Computed values

We ran PBEsol+DMFT on CoRhAs<sub>2</sub> [Pmn2<sub>1</sub>, no. 31] and found that its largest lasting moment of a d shell in the paramagnet is 0.219 μB, its largest instantaneous moment of a d shell is 1.405 μB and its mass enhancement of the quasiparticles is 1.308. When KI<sub>2</sub> [C2/m, no. 12] is calculated with BLYP, the formation energy is -1.12 eV per atom. When GaBAs<sub>2</sub> [R3m, no. 160] (biaxial ε<sub>∥</sub> = +0.5%, (10-10) plane) is calculated with HSE06, the calculated band gap is 1.00 eV. We ran r2SCAN on Co4Zn [I4/m] (at 12 GPa) and found that its change in volume is -5.472 %. When Te [P3121] (at 1 GPa) is calculated with r2SCAN+D3(BJ), the volume is 32.7 Å³ per atom. Experimentally, Te (P3121) at ambient pressure has a volume of 34.00 Å³/atom (diffraction). We ran r2SCAN+rVV10 on SnSi<sub>2</sub>Ge<sub>3</sub> [Imm2, no. 44] and found that its electron effective mass is 0.26 electron masses. When FeCoB<sub>2</sub> [Imm2, no. 44] (using the FeRuB<sub>2</sub> cell parameters) is calculated with LDA, the magnetic moment is 0.00 μB per atom. When AlB2-type molybdenum diboride is calculated with PET-MAD-S 1.6 (machine-learned potential), the volume is 8.8 Å³ per atom. In the lab, MoB2 (P6/mmm) shows a volume of 8.14 Å³/atom (diffraction). When InGa<sub>5</sub>P<sub>5</sub>As [P3m1, no. 156] is calculated with PBEsol (remark: doubtful), the mean electronic relative permittivity is 11.32, the mean lattice thermal conductivity at 300 K is 29.99 W/(m K), the lattice thermal conductivity across the c axis at 300 K is 34.96 W/(m K), the lattice thermal conductivity along the c axis at 300 K is 20.05 W/(m K), the mean lattice thermal conductivity at 300 K with a single isotope of each element is 31.09 W/(m K) and the long-wavelength refractive index (mean over directions) is 3.365. When IrBiP [P2<sub>1</sub>/c, no. 14] is calculated with HSE12, the calculated band gap is 0.56 eV. We ran HSE06 on HfRu<sub>2</sub>B<sub>2</sub> [I4/mmm, no. 139] (at 8 gigapascals) (remark: without LO-TO splitting) and found that its highest zone-center phonon is 499 cm⁻¹. When Pd4Al3In5 [P-43m] is calculated with r2SCAN, the density of states within about 0.4 eV of the Fermi level is 0.382 states/eV per atom, the highest zone-centre vibration of the computed cell is 225.1 cm⁻¹ and the energy of mixing from PdAl2 and PdIn2 in the Fm-3m structure is 60.35 meV/atom. When Ta<sub>2</sub>VCo<sub>2</sub>Ni [C2/m, no. 12] is calculated with PET-OMat-S (machine-learned potential), the formation energy is -0.26 eV per atom. When β-krypton difluoride is calculated with WC, the calculated smallest direct gap is 3.027 eV. We ran PET-OMAD-S (machine-learned potential) on RbMgBiCl<sub>6</sub> [P312, no. 149] and found that its formation energy is -1.57 eV per atom. We ran HSE06 on Ba<sub>2</sub>Zn<sub>4</sub>BiP<sub>3</sub> [C222, no. 21] and found that its density of states within about 0.4 eV of the Fermi level is 0.269 states/eV per atom.